Computed values

## Mg2ZnO3 [P-3m1, #164], +2.4% biaxial strain in (0001), no Poisson relaxation
MACE-MPA-0 (machine-learned potential) results
E_strain: 13.01 meV atom⁻¹
average in-plane stress (σxx + σyy)/2 (tensile > 0): 8.394 GPa

## La3TiO6 [Pm, #6]
PBE results
cell volume per atom: 15.4 Å³ per atom

## NaAgO [F-43m, #216]
r2SCAN results
cell volume per atom: 14.6 Å³ per atom
experimental value: NaAgO (I-4m2): volume 17.37 Å³/atom (diffraction)

## In3GaTe2Se2 [P3m1, #156]
r2SCAN+rVV10 results
direction-averaged hole mass mh (harmonic mean): 0.203 m_e

## ScHfCu2 [P4/mmm, #123]
LDA results
cell volume per atom: 15.7 Å³ per atom

## K3NaTe2O8 [P-3m1, #164]
r2SCAN results
C33: 89.22 GPa
C44: 9.68 GPa
Poisson's ratio from the Hill-averaged bulk and shear moduli: 0.286
longitudinal wave speed cL in a polycrystal: 3.814 km/s
aggregate shear-wave velocity VS: 2.087 km/s
θD from elastic constants: 267.7 K

## IrCoNi2Si4 [Pm, #6], +2.4% biaxial strain in (001), no Poisson relaxation
GFN1-xTB (tight binding) results
remark: doubtful: it relaxed to a cell whose proportions differ from the given one's by over 8%
E_strain: 13.87 meV atom⁻¹
average in-plane stress (σxx + σyy)/2 (tensile > 0): 5.987 GPa

## SnSi2Ge3 [P3m1, #156], +1.6% strain applied along the [1-100] axis
GFN1-xTB (tight binding) results
cell volume per atom: 24.9 Å³ per atom